Calculated properties

RPBE gives A15 Ti3Hg (space group Pm-3n, cubic) a cell volume per atom of 18.1 Å³/atom. Experiment gives it a volume of 17.44 Å³/atom (diffraction).
DFT-PBE predicts that Ti2NbCN2 (space group P3m1) has a cell volume per atom of 10.2 Å³/atom.
rigid-ion Morse (force field) gives ordered Mg0.5Zn0.5O (space group P-4m2, tetragonal) (+1% biaxial strain in the (100) plane) a cell volume per atom of 12.0 Å³/atom.
DFT-PBEsol gives chalcopyrite copper gallium disulfide a cell volume per atom of 18.3 Å³/atom. As measured, CuGaS2 (I-42d) has a volume of 18.72 Å³/atom (diffraction).
rev-vdW-DF2 predicts that InGaAlP3 (space group P3m1) has a cell volume per atom of 22.6 Å³/atom.
PET-OMAD-S (machine-learned potential) predicts that Ti2Ag (space group I4/mmm) has a cell volume per atom of 16.5 Å³/atom.
MACE-MPA-0+D3(BJ) (machine-learned potential) gives LiAlSi (space group F-43m) a cell volume per atom of 16.5 Å³/atom. Measurements on LiAlSi (F-43m) find a volume of 17.38 Å³/atom (diffraction).
rev-vdW-DF2 gives ZrSiC2 (space group R3m) a cell volume per atom of 13.4 Å³/atom.
DFT-PBE predicts that Nb3Sb (space group Pm-3n) has a cell volume per atom of 18.5 Å³/atom. Experiment gives Nb3Sb (Pm-3n) a volume of 18.24 Å³/atom (diffraction).
DFT-PBE predicts that zinc-blende indium(III) phosphide (+1.2% uniaxial strain along [111]) has a cell volume per atom of 26.6 Å³/atom. When unstrained InP (F-43m) is measured, the volume is 25.03 Å³/atom (diffraction).
DFT-PBEsol predicts that rock-salt ScSe (space group Fm-3m) has a cell volume per atom of 19.6 Å³/atom. As measured, it has a volume of 20.09 Å³/atom (diffraction).
TPSS gives delafossite silver indium oxide (space group R-3m, rhombohedral) a cell volume per atom of 15.1 Å³/atom. In the lab, AgInO2 (R-3m) shows a volume of 14.63 Å³/atom (diffraction).
DFT-PBEsol gives ordered PtGe0.5Si0.5 (space group P4/mmm, tetragonal) a cell volume per atom of 15.2 Å³/atom.
SevenNet-l3i5 (machine-learned potential) gives Ge2 Ni2 Sr1 (space group I4/mmm, tetragonal) a cell volume per atom of 18.1 Å³/atom.
DFT-r2SCAN gives In1 N4 Ti3 (space group Pm-3m, cubic) a cell volume per atom of 10.4 Å³/atom.
PET-MAD-S 1.6 (machine-learned potential) predicts that fluorite cadmium(II) fluoride (-3% uniaxial strain along [001]) has a cell volume per atom of 12.8 Å³/atom. Experimentally, unstrained CdF2 (Fm-3m) has a volume of 13.03 Å³/atom (diffraction).